First-principles data

We ran HSE on 1T-PdSe2 (P-3m1) and found that its cell volume per atom is 20 A^3/atom. Measurements on PdSe2 (Pbca) find a volume of 21.20 Å³/atom (diffraction).

When BaSr3Pd (Pm-3m) is calculated with TPSS, the cell volume per atom is 46 A^3/atom.